Computed values

Formula; Space group; System; Theory; Calculated E_g (direct) [eV]; experimental value
RbAgH2I4; I222; -; PBEsol; 2.976; -
AgNaSn2Cl6; R3; -; PBEsol; 2.942; -
BaTlO6I; P312; -; CAM-B3LYP; 6.250; -
alpha-AgGaO2; R-3m; +3% shear strain between [11-20] and [0001]; LDA; 1.814; unstrained AgGaO2 (β, cristobalite structure, Pna21): band gap 2.18 eV
Pb2SnZnSe4; Pm; lattice parameters set to Pb2SnZnS4 values; HSE06; 1.641; -
Ga2AlPSb2; P3m1; lattice parameters set to Ga2AlPAs2 values; HSE06; 1.080; -
Ca5S4Se; C2/m; -; B1WC; 3.716; -
BaY2S2Se2; Cccm; -; HSE06; 3.267; -
α-PbO2-type GeO2; Pbcn; +1.5% biaxial strain in the (001) plane; HSE06; 3.800; unstrained GeO2 (rutile, P42/mnm): band gap 4.68 eV (10 K, optical absorption)
ordered K0.5Na0.5CaClBr2; Amm2; -; PBEsol; 4.382; -
Ba3P2O2Se6; P-3m1; +1.5% equibiaxial strain in (0001), other strain components zero; DD-RSH-CAM+SOC; 2.696; -
CaSnSeO6; P312; -; PBEsol+D3; 1.939; -
LiYS2; I4_1/amd; -; LDA; 1.676; -
Sc2InN3; P-3m1; under uniaxial strain of +1% in the [0001] direction; DD-PBE0; 2.801; -
Li7O2Cl3; I4/mmm; -; HSE06; 6.811; -
ZnSnAsSb; R3m; -; HSEsol+SOC; 0.342; -